Calculations on Ruddlesden–Popper Li2SrTa2O7 [I4/mmm, No. 139] (ε_biax = +2.4% in the (001) plane) with GGA-PBE yield an energy relative to the unstrained cell of 14.40 meV/atom and a mean in-plane stress, positive in tension of 7.688 GPa.

Calculations on SnSiO4 [P21212] with GGA-PBEsol yield a formation energy of -2.1 eV/atom.

With r2SCAN meta-GGA, we obtain for Ge2Sb2S5 [Cm] a formation energy of -0.2 eV/atom.

With DFT-LDA, we obtain for Hf2ZrTi2N5 [I4/mmm] (-1.5% biaxial strain in the (001) plane) a density of states within about 0.2 eV of the Fermi level of 0.365 states/eV per atom.

With SevenNet-l3i5 (machine-learned potential), we obtain for Ta3Nb4VN8 [Cm] (-2.4% biaxial strain in the (001) plane) a volume of 10 Å³/atom.

Calculations on H2O [P42nm, No. 102] (uniaxial strain ε = +1.2% along [001]) with rev-vdW-DF2 yield a volume of 6 Å³/atom. In the lab, unstrained H2O (R-3) shows a volume of 8.32 Å³/atom (diffraction).

With r2SCAN meta-GGA, we obtain for Heusler MnAu2Al a net magnetic moment of 1.0 μB/atom. Experiment gives it a saturation moment per atom of 0.775 μB.

Calculations on ordered CdS0.5Se0.5 [P-4m2, No. 115] (ε_biax = -1.5% in the (001) plane) with GGA-PBEsol (remark: without LO-TO splitting) yield a highest zone-center phonon frequency of 257 cm-1.

Calculations on Na2TaNbO6 [R3, No. 146] (ε_biax = -1.5% in the (0001) plane) with r2SCAN meta-GGA yield a volume of 12 Å³/atom.

With r2SCAN meta-GGA, we obtain for K3V8O17 [Cm, No. 8] a net magnetic moment of 0.3 μB/atom.

Calculations on ScAlSi2O7 [C2, No. 5] with DFT-LDA yield a hole mass (harmonic mean over directions) of 2.557 m_e.

Calculations on TaNbO5 [P21/m, No. 11] (ε_biax = -1.5% in the (001) plane) with HSE06@PBE yield a calculated smallest direct gap of 4.006 eV.

Calculations on La2Au4CdGe [R-3m, No. 166] with GGA-PBEsol yield a volume of 22 Å³/atom.

Calculations on Al3PAsSb [P3m1] (+2% uniaxial strain along [11-20], other dimensions held) with PET-OMAD-S+D3(BJ) (machine-learned potential) yield an energy relative to the unstrained cell of 3.313 meV/atom and a uniaxial stress, positive in tension of 2.210 GPa.

With HSE06@PBE, we obtain for Sn7ZnO8 [Pmm2, No. 25] a calculated smallest direct gap of 1.910 eV.

With GGA-PBEsol, we obtain for ordered Cd0.5Zn0.5Se [P3m1, No. 156] (with the lattice vectors of CdZnS2) (remark: without LO-TO splitting) a highest zone-center phonon frequency of 274 cm-1.

Calculations on In4TeSeS2 [P3m1] (+3% biaxial strain in the (0001) plane) with PBE+D3(BJ) yield a strain normal to the (0001) plane of -2.681 %.

Calculations on In2Ga2PSbAs2 [C2] (at 6 GPa) with GGA-PBE yield a volume of 25 Å³/atom.

With r2SCAN meta-GGA, we obtain for Au2NiSn [F-43m] a volume of 17 Å³/atom.

Calculations on CdIn2HfO6 [P-6m2, No. 187] with HSE06 hybrid DFT yield a calculated band gap of 0.0 eV.

With RPBE, we obtain for CoZnTe2 [P-3m1, No. 164] (uniaxial strain ε = +0.75% along [11-20]) a density of states within about 0.2 eV of the Fermi level of 0.748 states/eV per atom, a mean Fermi velocity of 3.986 10⁵ m/s, an energy relative to the unstrained cell of 0.341 meV/atom and a uniaxial stress, positive in tension of 0.618 GPa.

With r²SCAN+SOC, we obtain for KBiZr2O6 [Fm-3m] (remark: doubtful) a hole mass (harmonic mean over directions) of 1.699 m_e.

With GGA-PBE, we obtain for ordered Sn0.875Ge0.125 [P-43m, No. 215] (ε_biax = -1.5% in the (110) plane) a density of 5.449 g/cm³, a mean distance to the nearest neighbour of 2.767 Å, a shortest distance from Sn to its first shell of neighbours of 2.715 Å, a longest distance from Sn to its first shell of neighbours of 2.860 Å and a strain normal to the (110) plane of 1.046 %.

Calculations on ScTi3C4 [Cmmm, No. 65] with GGA-PBEsol yield a formation energy of -0.7 eV/atom.

With GGA-PBEsol, we obtain for Cu5In [Pmm2] a volume of 13 Å³/atom.

With DFT-LDA, we obtain for NbMo3S8 [P-6m2, No. 187] a formation energy of -1.1 eV/atom.

Calculations on SnAlAsSe [P4/mmm, No. 123] with GGA-PBE yield an elastic constant C13 of 21.13 GPa, an elastic constant C33 of 145.8 GPa, an elastic constant C44 of 25.73 GPa, a Poisson's ratio (Hill average) of 0.254, a longitudinal speed of sound in a polycrystal of 4.523 km/s and a transverse speed of sound in a polycrystal of 2.596 km/s.

Calculations on LiAc4HgGe2 [R-3m] (+2% uniaxial strain along [0001]) with GGA-PBEsol yield a volume of 30 Å³/atom.

With GGA-PBEsol, we obtain for WMoSi4 [C2/m] (+1% uniaxial strain along [100]) an energy relative to the unstrained cell of 1.978 meV/atom and a uniaxial stress, positive in tension of 4.802 GPa.

With r2SCAN meta-GGA, we obtain for Mg2SnSiO6 [R3, No. 146] (ε_biax = +1.5% in the (0001) plane) a mean electron effective mass of 0.39 m_e.

With HSE06 hybrid DFT, we obtain for ScInGaN3 [P-3m1] a calculated smallest direct gap of 2.312 eV.

Calculations on TaGe2 [I4/mmm] with r2SCAN meta-GGA yield a lattice constant a of 3.379 Å, a lattice constant c of 8.457 Å, a density of 11.22 g/cm³, a mean distance to the nearest neighbour of 2.763 Å and a shortest distance from Ta to another atom of 2.763 Å. When TaGe2 (CrSi2 type, P6222) is measured, the density is 11.28 g/cm³ (pycnometric).